DFT results

When ordered Mg0.75Zn0.25S0.25Te0.75 (R3m, no. 160) is calculated with PBEsol, the volume is 29.1 Å³ per atom.
When Ba2Co2RhAuB4 (C222) is calculated with PBEsol, the volume is 16.0 Å³ per atom.
When intermetallic Zr2AgAuZn2 (P-6m2, no. 187) (at a pressure of 7.5 GPa) is calculated with r2SCAN, the volume is 16.8 Å³ per atom.
When Lu2BiSbO6 (R3) is calculated with PBEsol, the volume is 15.3 Å³ per atom.
When CaAlF6 (Fm-3m) (+1.5% uniaxial strain along [111]) is calculated with HSE06, the volume is 16.6 Å³ per atom.
We ran r2SCAN+D3(BJ)-ATM on AgCuMgSnTe4 (I-4) (-1% uniaxial strain along [001]) and found that its volume is 31.2 Å³ per atom.
When ordered Cd0.8Hg0.2S0.2Se0.2Te0.6 (Cm, no. 8) is calculated with r2SCAN, the volume is 31.8 Å³ per atom.
When W2SiC (Imm2, no. 44) is calculated with PBEsol, the volume is 12.6 Å³ per atom.
When BaInN (barium indium nitride) (P4/nmm, no. 129) is calculated with rev-vdW-DF2, the volume is 24.6 Å³ per atom.
When Cu2HgIn2Se5 (Cm) is calculated with r2SCAN, the volume is 25.5 Å³ per atom.
When intermetallic Ti4RuPd (P4/mmm, no. 123) (-1% biaxial strain parallel to (001)) is calculated with HISS, the volume is 15.2 Å³ per atom.
When InHg2AgSe3S (Cm, no. 8) is calculated with r2SCAN, the volume is 27.9 Å³ per atom.
When BaLuPd2P2 (C2/m) is calculated with PBEsol, the volume is 20.4 Å³ per atom.
When Sc3AlC (Cmmm) is calculated with r2SCAN, the volume is 18.3 Å³ per atom.
When intermetallic CuSnBi (P6_3mc, no. 186) (at a pressure of 1 GPa) is calculated with PET-MAD-S 1.6 (machine-learned potential), the volume is 24.0 Å³ per atom.
We ran LDA on MgGa2 (P-62m) and found that its volume is 17.9 Å³ per atom. When MgGa2 (P63/mmc) is measured, the volume is 19.01 Å³/atom (diffraction).
We ran r2SCAN+rVV10 on intermetallic Ti3RhNi2 (P4/mmm, no. 123) and found that its volume is 13.7 Å³ per atom.
We ran r2SCAN on CaWO4 (calcium tungsten oxide) (P2/c, no. 13) (+1.6% biaxial strain parallel to (100)) and found that its volume is 13.0 Å³ per atom. Experiment gives unstrained CaWO4 (I41/a) a volume of 13.02 Å³/atom (298 K, diffraction).
We ran PET-OMat-S (machine-learned potential) on chalcopyrite ZnSiAs2 and found that its volume is 22.2 Å³ per atom.
We ran PBEsol on Ga5N3As2 (R3m) (-2% biaxial strain in the (10-10) plane) and found that its volume is 15.0 Å³ per atom.
We ran LDA on 3C-GaP and found that its volume is 20.1 Å³ per atom. In the lab, it shows a volume of 20.24 Å³/atom (diffraction).
When intermetallic Mg2Zn3Al (R-3m, no. 166) (-1.6% biaxial strain parallel to (0001)) is calculated with r2SCAN, the volume is 16.4 Å³ per atom.
When ordered Ag2TiSe0.5S0.5Te2 (Cm, no. 8) is calculated with PET-MAD-S 1.6 (machine-learned potential), the volume is 28.8 Å³ per atom.
We ran r2SCAN on ordered CdS0.2Te0.4Se0.4 (P1, no. 1) and found that its volume is 30.5 Å³ per atom.
When Ti2TaVC4 (titanium tantalum vanadium carbide) (R-3m, no. 166) is calculated with HSE06, the volume is 9.9 Å³ per atom.
When InNi2Ga (P4/mmm) is calculated with WC, the volume is 13.5 Å³ per atom.
We ran HSE06 on Lu6As2PSb3 (C2/m, no. 12) and found that its volume is 25.2 Å³ per atom.
We ran HSE06 on MgIn2SnN4 (magnesium indium tin nitride) (I-42m, no. 121) and found that its volume is 14.7 Å³ per atom.
When B2 RuSi (-2.4% strain applied along the [111] axis) is calculated with HSE06, the volume is 12.1 Å³ per atom.
We ran PBEsol+D3 on AuInI4 (I-4) and found that its volume is 36.2 Å³ per atom.
We ran HSE06 on intermetallic NiAu4 (I4/m, no. 87) and found that its volume is 16.2 Å³ per atom.
We ran PBEsol on ordered WGe0.5Si1.5 (P4/nmm, no. 129) and found that its volume is 13.7 Å³ per atom.